1. Cd4Te3S (Pmm2): strained cells' levels (r2SCAN, without spin-orbit coupling) electrons' deformation potential 4.2 eV
2. wurtzite-stannite Cu₂MgSiS₄: r2SCAN+rVV10 largest acousto-optic figure of merit for longitudinal sound 3.45 10⁻¹⁵ s³/kg, largest Brillouin figure n⁷p²/ρv 334 10⁻⁹ m² s/kg, change of the mean refractive index with pressure 4.45 10⁻³ per GPa, largest stress-optic coefficient 18.2 per TPa
3. orthorhombic Ca₂BiF (Cmcm): HSE06 net magnetic moment 0.00 μB per atom
4. Li3Co2GaO6 (P-3m1): r2SCAN+U density 5.12 g/cm³, energy above competing phases 19 meV/atom
5. hexagonal Pd₂SbTe (P6̄m2): r2SCAN+rVV10 density 9.15 g/cm³, energy above competing phases 12 meV/atom, cohesive energy 3.95 eV/atom, states at Fermi level 0.48 per eV per atom
6. YZr2N3 (P-3m1): r2SCAN, with independent particles film's extinction coefficient k at 365 nm 0.51, film's refractive index n at 365 nm 1.82
7. tetragonal ZrOS (P4/nmm): r2SCAN+rVV10 lattice thermal conductivity in its best direction at 300 K by the Boltzmann equation in r2SCAN 20.90 W/(m K)
8. rock-salt lanthanum monosulfide: r2SCAN London penetration depth without defects in r2SCAN, with any correction for spin-orbit coupling 40 nm, coherence length without defects 2123 nm, product of λ and the phonons' mean square energy in r2SCAN, with any correction for spin-orbit coupling 132 meV², logarithmic mean energy of the phonons that couple in r2SCAN, with any correction for spin-orbit coupling 14.5 meV
9. monoclinic Ba₁₁Cd₈Bi₁₄ (C2/m), (001) face: PBEsol surface energy 0.48 J/m²
10. hexagonal Zr₅ZnSb₃ (P6₃/mcm): Ziman's formula (on r2SCAN's electron-phonon coupling, with PBEsol's spin-orbit correction) rise of the phonon-limited resistivity with temperature at 300 K in r2SCAN, with any correction for spin-orbit coupling 0.361 % per K
11. Sc2PS (R-3m): r2SCAN volume 18.3 Å³ per atom
12. orthorhombic ThW₂SiC (Cmcm): r2SCAN shear modulus 89 GPa, Young's modulus 234 GPa
13. rhombohedral Ti₃N₂ (R3̄c), temperature: 600: PET-OMAD, anharmonic (SCPH), on a structure that the potential relaxed and DFT didn't lowest static frequency in the superlattice at 600 K by SCPH in a learned potential 101 cm⁻¹, static frequency of the softest mode that doubles the cell at 600 K by SCPH in a learned potential 156 cm⁻¹, static frequency of the lowest optical mode at Γ at 600 K by SCPH in a learned potential 210 cm⁻¹, anharmonicity σ, with zero-point motion, at 600 K by SCPH in a learned potential 0.21, volume at 600 K by SCPH in a learned potential 11.04 Å³ per atom, vibrational free energy at 600 K by SCPH in a learned potential -22.5 meV per atom
14. Zn2Al2S5 (C2): HSE06 volume 21.0 Å³ per atom
15. rhombohedral Ca₃SnTe₄ (R3̄m), temperature: 300: Boltzmann equation in r2SCAN mean lattice thermal conductivity in r2SCAN at 300 K 2.08 W/(m K), lattice thermal conductivity in its worst direction at 300 K by the Boltzmann equation in r2SCAN 1.99 W/(m K), ratio of the best direction's lattice thermal conductivity to the worst's at 300 K by the Boltzmann equation in r2SCAN 1.07, mean width of the phonons, as a share of their frequency, in r2SCAN at 300 K 2.6 %, share of the lattice thermal conductivity that is tunnelling between modes at 300 K by the Boltzmann equation in r2SCAN 10.98 %
16. tetragonal BeAl₂SiN₄ (I4̄2m), (111) face: r2SCAN (remark: may be polar) surface energy 3.26 J/m²
17. orthorhombic FeUO₄ (iron uranate) (Pca2₁): r2SCAN+U shear modulus 53 GPa, Young's modulus 141 GPa
18. NaInW2O8 (P2/c): r2SCAN (remark: without LO-TO splitting) highest zone-center phonon frequency 991 cm⁻¹
19. Mg2Si (Fm-3m): r2SCAN+rVV10 net magnetic moment 0.00 μB per atom
20. Li3Ni4TiO8 (C2/m): r2SCAN net magnetic moment 0.19 μB per atom
21. wurtzite indium phosphide (P6₃mc): r2SCAN with independent particles and HSE06's gap, at long wavelengths long-wave birefringence by independent particles 0.032, long-wave refractive index by independent particles 2.94 [experimental value: InP (F-43m): refractive index = 3.1]
22. tetragonal Fe₁₃Co₃ (P4/mmm): r2SCAN volume 11.5 Å³ per atom
23. tetragonal TaSiAs (P4/nmm), gap: HSE06, wavelength: 365, period: 100, width: 30, height: 200: r2SCAN, with independent particles film's refractive index n at 365 nm 3.73, film's extinction coefficient k at 365 nm 3.03
24. Ta6S (P-1): r2SCAN shear modulus 80 GPa, Young's modulus 212 GPa
25. trigonal AlSiO₃ (P3̄1m): a fit to the RPA's screening (on r2SCAN's bands) inverse range of the screening 1.43 Å⁻¹
26. rhombohedral Sc₃Rh₄Cu (R3̄m): r2SCAN phonon-limited resistivity at 300 K along the best direction in r2SCAN, with any correction for spin-orbit coupling 11.26 μΩ cm
27. cubic ordered Mg₀.₂₅Cd₀.₇₅Se (P4̄3m): r2SCAN+rVV10 lattice thermal conductivity in its best direction at 300 K by the Boltzmann equation in r2SCAN 4.73 W/(m K)
28. hexagonal NbTcBe₄ (P6₃mc): r2SCAN net magnetic moment 0.00 μB per atom
29. trigonal Sc₂MoO₆ (P321), temperature: 900, bands: hse06, carriers: electrons, doping: 19: derived from AMSET without the carriers' screening of phonons (r2SCAN's bands fitted to HSE06's, with spin-orbit coupling), and from the phonons' Boltzmann equation (r2SCAN+U) peak figure of merit with electrons at 900 K for the lattice scaled from 300 K 0.0553
30. cubic ordered BeTe₀.₇₅Se₀.₂₅ (P4̄3m): HSE06 theoretical band gap 2.68 eV
31. SrGa2Al2 (I4/mmm): r2SCAN formation energy -0.43 eV per atom
32. trigonal C₅N₆ (P3₂21): r2SCAN+rVV10 density 1.58 g/cm³, energy above competing phases 561 meV/atom, cohesive energy 5.58 eV/atom